DFT results

C14H12N2S4 (space group P-1), at 2 GPa by HSE06+D3 -> lattice constant a 4.230 Å, lattice constant b 8.686 Å, lattice constant c 9.215 Å, density 1.718 g/cm³, mean distance to the nearest neighbour 1.195 Å
Ca2Ni3Ga (space group R-3m) by BEEF-vdW -> formation energy -0.3 eV/atom
Zr2ZnC (space group P63/mmc) by PET-MAD-S 1.6 (machine-learned potential) (remark: without LO-TO splitting) -> highest zone-center phonon 531 cm-1
SnZn3 (space group Pm-3m), on the lattice of SnNi3 by SevenNet-0 (machine-learned potential) -> longitudinal speed of sound in a polycrystal 5.190 km/s, transverse speed of sound in a polycrystal 2.264 km/s, elastic Debye temperature 324.2 K
Fe3Co4Ni5 (space group Pmm2), +0.5% biaxial strain in the (001) plane by PET-OMat-S (machine-learned potential) -> energy relative to the unstrained cell 0.339 meV/atom, mean in-plane stress, positive in tension 0.984 GPa
HfVSn2S8 (space group P3m1), -0.5% biaxial strain in the (0001) plane by DFT-LDA -> density of states within about 0.4 eV of the Fermi level 0.253 states/eV per atom, spin polarisation near the Fermi level 69.19 %, largest spin moment on one atom 1.075 μB
Fe6In2N (space group P4/mmm) by r²SCAN (remark: doubtful) -> volume 13 Å³/atom
C2H14F4O5TeZr (space group P-1) by SevenNet-0+D3(BJ) (machine-learned potential) -> shear modulus (Hill average) 7.38 GPa, Young's modulus (Hill average) 19.89 GPa, Poisson's ratio (Hill average) 0.347
hexagonal Gd2O3 (space group P-3m1), +3.6% shear strain between [11-20] and [1-100] by HSE -> largest spin moment on one atom 6.844 μB
Nb2Ru3IrCo2 (space group Pmm2), at 10 GPa by PET-OMAD-S (machine-learned potential) -> volume 13 Å³/atom
Nb15V (space group Cmmm), +4.5% shear strain between [001] and [100] by r²SCAN -> density of states within about 0.4 eV of the Fermi level 1.367 states/eV per atom, shear stress 0.798 GPa
Ti5WCo4 (space group P4/mmm) by EAM (force field) -> elastic constant C44 90.45 GPa, Poisson's ratio (Hill average) 0.352, longitudinal speed of sound in a polycrystal 5.268 km/s, transverse speed of sound in a polycrystal 2.520 km/s, elastic Debye temperature 343.8 K
Au3Cu (space group Pm-3m), -2% biaxial strain in the (110) plane by r²SCAN -> density 16.99 g/cm³, mean distance to the nearest neighbour 2.781 Å, shortest distance from Cu to its first shell of neighbours 2.781 Å, longest distance from Cu to its first shell of neighbours 2.924 Å, strain normal to the (110) plane 3.046 %
Pt3Cu4 (space group R3m), +2% biaxial strain in the (0001) plane, other dimensions held by HSE12s -> theoretical band gap 0.0 eV
LaGeTaO6 (space group P4_2nm) by SevenNet-0 (machine-learned potential) -> bulk modulus 160 GPa
TaPt6Sn (space group P4/mmm) by GGA-PBEsol -> volume 16 Å³/atom
tetragonal TlS (space group I4/mcm) by MACE-MPA-0 (machine-learned potential) -> volume 28 Å³/atom [measured: volume = 25.76 Å³/atom (diffraction)]
LiPtPd2 (space group P4/mmm) by HSE -> formation energy -0.4 eV/atom
GaAlO3 (space group P2/m) by AM05 (remark: doubtful: it includes the strain energy of another functional's geometry) -> formation energy -2.2 eV/atom
W3Au (space group Pm-3n), +1.6% uniaxial strain along [111] by HSE -> volume 16 Å³/atom
Fe5RuPd4 (space group Cmmm), -1% biaxial strain in the (100) plane by GGA-PBEsol -> lattice constant a 3.803 Å, lattice constant b 18.58 Å, lattice constant c 3.631 Å, density 10.44 g/cm³, mean distance to the nearest neighbour 2.583 Å, shortest distance from Fe to its first shell of neighbours 2.548 Å
CaAl2Te4 (space group I422), +3% biaxial strain in the (110) plane, other dimensions held by CAM-B3LYP -> theoretical band gap 4.7 eV
A15 Nb3Pt, -1% biaxial strain in the (110) plane by GGA-PBEsol -> theoretical band gap 0.0 eV [measured: unstrained Nb3Pt (A15, Pm-3n): band gap = 0 eV (a metal, no gap)]
La2SnCl2 (space group R-3m) by TPSS (remark: doubtful: it includes the strain energy of another functional's geometry) -> formation energy -1.6 eV/atom